Computed values

formula, space group, theory, remark, result, experiment
half-Heusler niobium iron antimonide, -, B3LYP, -, spin moment of niobium 0.00 μ_B; spin moment of iron 0.00 μ_B, -
C14 HfMn₂, -, LAK, -, volume per atom 17.3 Å³ per atom, volume = 14.79 Å³/atom (diffraction)
fluorite ceric oxide, -, PBE+D3, -, zone-centre transverse optical phonon frequency 267 cm^-1, zone-centre TO phonon = 274 cm⁻¹ (F1u mode)
calcite calcium carbonate, -, r2SCAN0, "of the electrons alone, at long wavelengths", RI 1.57; birefringence δ 0.150, "refractive index = 1.59 (293 K, average value), size of the birefringence = 0.172 (chalk pigment)"
LaCuOTe, P4/nmm, LAK, -, formation energy from the elements -2.05 eV/atom, -
thiospinel CuV₂S₄, -, RPBE, -, magnetization M 0.43 μB per atom, -
PbF2, Fm-3m, HSE06, -, volume per atom 17.6 Å³ per atom, volume = 17.46 Å³/atom (diffraction)
δ′-LiAl3, Pm-3m, optB88-vdW, -, volume per atom 16.4 Å³ per atom, -
PrScO3, Pnma, PBEsol, -, high-frequency dielectric constant 5.00, -
LaV₂Al₂₀, #227, B3LYP, -, magnetization M 0.02 μB per atom, -
diamond-cubic Ge, Fd-3m, MS2, without LO-TO splitting, ω_max(Γ) 297 cm^-1, "highest zone-centre phonon = 301 cm⁻¹ (diamond type, Raman scattering)"
spinel mercury chromium selenide, -, vdW-DF-cx, -, formation energy from the elements -0.41 eV/atom, -
perovskite barium zirconium trisulfide, #62, r2SCAN0, "of the electrons alone, at long wavelengths", RI 2.63; birefringence δ 0.0144, -
La₅Ge₃, #193, vdW-DF3-opt2, -, a-axis lattice constant 8.964 Å; length of lattice vector c 6.817 Å, "a = 8.958, c = 6.795 Å (Mn5Si3 type, x-ray diffraction)"
Ti₂CS MAX phase, -, vdW-DF2, -, formation energy from the elements -1.19 eV/atom, -
γ-trigermanium tetranitride, #227, SCAN, -, formation energy from the elements -0.02 eV/atom, Ge3N4 (phase not stated): formation enthalpy = -65.3 kJ/mol (298 K)
Pb₄Ga₄GeS₁₂, #114, MS2, -, a-axis lattice constant 12.761 Å; length of lattice vector c 6.156 Å, "a = 12.673, c = 6.128 Å (293 K, diffraction)"
pseudo-hollandite TlCr₅Se₈, -, MS2, -, formation energy from the elements -0.74 eV/atom, -
rock-salt manganous oxide, -, revPBE+D3, D3 may have made this false, formation energy from the elements -1.49 eV/atom, "formation enthalpy = -384.9 kJ/mol, or -1.995 eV/atom (298 K)"
monoclinic double perovskite strontium yttrium niobate, -, r2SCANh, -, volume per atom 14.0 Å³ per atom, "volume = 14.05 Å³/atom (293 K, diffraction)"
matlockite-type strontium chloride fluoride, #129, optB86b-vdW, -, K0 55 GPa, bulk modulus = 61 GPa
YNiSi3, Cmmm, B3LYP, -, volume per atom 16.7 Å³ per atom, YNiSi3 (Amm2): volume = 16.59 Å³/atom (diffraction)
zinc cobaltite, #227, "r2SCAN+U, harmonic", without LO-TO splitting, ω_max(Γ) 730 cm^-1, "ZnCo2O4 (spinel, Fd-3m): highest zone-centre phonon = 686.31 cm⁻¹ (A1g, Raman-active modes only, cation-disordered electrodeposited film)"
rhombohedral potassium iodate, -, r2SCAN+D4, -, static dielectric constant ε0 9.4, KIO3 (P1): static permittivity = 16.9 (at 2 MHz)